Simulation summary

Formula & Space group & Case & Theory & Volume [Å³/atom] & measured \\
\hline
Cd$_{2}$CoSn & P6$_{3}$/mmc & - & DFT-PBEsol & 18.3 & - \\
CaLaCd$_{2}$ & Fm-3m & - & r2SCAN+rVV10 & 28.7 & - \\
Mg3Cd3Se2Te4 & P3m1 & +0.5% biaxial strain in the (0001) plane & MACE-MPA-0 (machine-learned potential) & 33.4 & - \\
InNbO4 & P2/c & - & DFT (LDA) & 11.7 & volume = 11.96 Å³/atom (diffraction) \\
TiNbVW & F-43m & +0.75% biaxial strain in the (001) plane & DFT-r2SCAN & 16.0 & - \\
TiAu$_{2}$ & P2/m & - & HISS & 18.1 & TiAu2 (I4/mmm): volume = 16.74 Å³/atom (diffraction) \\
ordered Cd$_{0.2}$Hg$_{0.2}$Zn$_{0.6}$S & Imm2 & - & DFT (LDA) & 20.9 & - \\
BaMn$_{2}$Bi$_{2}$ & I4/mmm & at 0.5 GPa & DFT-PBEsol & 26.9 & - \\
NaO$_{2}$Cl & C2/c & - & DFT-r2SCAN & 14.7 & - \\
Zr$_{3}$O & R-3c & - & DFT (LDA) & 17.0 & volume = 17.83 Å³/atom (diffraction) \\
Sr$_{2}$Sc$_{2}$O$_{5}$ & C2/m & - & DFT-PBEsol & 13.8 & - \\
YTaN2O & Fmm2 & - & DFT (LDA) & 11.9 & - \\
ordered Sc$_{0.5}$In$_{0.25}$Al$_{0.25}$N & P2/m & - & DFT-r2SCAN & 11.0 & - \\
ordered AlAs$_{0.5}$Sb$_{0.5}$ & R3m & +2% uniaxial strain along [0001] & DFT-r2SCAN & 26.4 & - \\
PbTiF$_{6}$ & Fm-3m & - & vdW-DF-cx & 20.4 & - \\
ZnCu$_{6}$Si & P-6m2 & - & PET-MAD-S 1.6 (machine-learned potential) & 11.7 & - \\
Lu$_{2}$AlSi$_{2}$ & Immm & - & MACE-MPA-0 (machine-learned potential) & 19.1 & volume = 19.07 Å³/atom (diffraction) \\
Sc$_{2}$GeS$_{4}$ & R-3m & - & BEEF-vdW & 24.8 & - \\
SrMgLa2 & Fm-3m & - & optB88-vdW & 35.7 & - \\
HfWZn$_{4}$ & F-43m & - & PET-OMat-S (machine-learned potential) & 15.1 & - \\
zinc-blende Si$_{0.5}$Ge$_{0.5}$ & - & +2.4% uniaxial strain along [001] & DFT-HSE06 & 21.6 & - \\
Na$_{2}$CdTe$_{2}$ & P3m1 & - & PET-OMAD-S (machine-learned potential) & 30.0 & - \\
TaNiSi & F-43m & at 20 GPa & DFT-r2SCAN & 13.7 & - \\
LuSc$_{2}$AlN$_{4}$ & R3m & - & DFT-PBEsol & 10.9 & - \\
Zr4Al & I4/m & - & DFT-PBEsol & 20.9 & - \\
In$_{4}$AlN$_{2}$P$_{3}$ & R3m & - & DFT-HSE06 & 20.2 & - \\
ordered Cd$_{0.2}$Hg$_{0.8}$Se$_{0.2}$S$_{0.4}$Te$_{0.4}$ & Cm & - & DFT-r2SCAN & 30.2 & - \\
Si$_{2}$Ge$_{3}$C & Imm2 & at 5 GPa & MS-B86bl & 17.2 & - \\
rutile GeO2 & P42/mnm & +2% uniaxial strain along [110] & DFT-r2SCAN & 9.5 & unstrained GeO2 (P42/mnm): volume = 9.26 Å³/atom (diffraction) \\
V$_{3}$WGa$_{2}$C$_{2}$ & P3m1 & - & r2SCAN+SOC & 12.1 & - \\
Zr6Cr3Ir2Pt & Cmmm & - & DFT-PBEsol & 17.0 & - \\
Mg$_{2}$Y$_{6}$Ga$_{3}$Si & I4mm & -0.8% biaxial strain in the (001) plane & MACE-MPA-0 (machine-learned potential) & 24.1 & - \\